First-principles data

crystal  symmetry  functional  volume [Å^3/atom]  lab value
cubic FeRh2Cd  Fm-3m, no. 225  DFT (r2SCAN)  14.8  -
hexagonal SrP  P-62m, no. 189  LAK  29.0  volume 28.14 Å³/atom (diffraction)
monoclinic SrAlSiN3  P2_1, no. 4  DFT (r2SCAN)  12.2  -
trigonal LuSnSbO6  P312, no. 149  DFT (r2SCAN)  12.7  -
rutile zinc difluoride  P4_2/mnm, no. 136  DFT (r2SCAN)  11.5  volume 11.55 Å³/atom (diffraction)
trigonal NdOsI  P-3m1, no. 164  vdW-DF-cx  30.2  -
rhombohedral Hf6Co8Be15  R3m, no. 160  DFT (r2SCAN)  11.3  -
PrYO3  Pnma  r2SCAN+U  15.1  -
inverse Heusler Mn2CoSi  -  DFT (r2SCAN)  11.2  -
tetragonal Zr9S2  I4_1/amd, no. 141  DFT (r2SCAN)  21.0  volume 20.77 Å³/atom (diffraction)
monoclinic copper(II) oxide  -  r2SCAN+U  10.6  volume 10.11 Å³/atom (diffraction)
cubic cesium hexachloroplumbate(IV)  Fm-3m, no. 225  r2SCAN+rVV10  30.9  volume 31.57 Å³/atom (diffraction)
double perovskite Ca2GdTaO6  -  DFT (r2SCAN)  13.3  -
cubic Co2ZnSi  Fm-3m, no. 225  DFT (r2SCAN)  10.8  -
La2CuFeO6  P21/c  DFT (r2SCAN)  11.8  -
inverse Heusler Mn2RuSi  -  DFT (r2SCAN)  12.2  -
tetragonal Ca4As2S  I-42d, no. 122  DFT (r2SCAN)  24.6  -
monoclinic NaSnF5  C2/c, no. 15  DFT (r2SCAN)  15.6  -
monoclinic Sc4GaTe3  P2/c, no. 13  DFT (r2SCAN)  24.7  -
tetragonal Ti4PdCu  P4/mmm, no. 123  DFT (r2SCAN)  15.6  -
T2-MgAl2C2  -  DFT (r2SCAN)  11.4  volume 11.49 Å³/atom (298 K, diffraction)
monoclinic Li3FeIn2O6  C2/m, no. 12  hybrid DFT (HSE06)  10.3  -
Sr2PdO3  Immm  r2SCAN+rVV10  14.9  volume 15.10 Å³/atom (diffraction)
monoclinic Na2CuP2O7  C2/c, no. 15  r2SCAN+U  12.7  volume 12.77 Å³/atom (diffraction)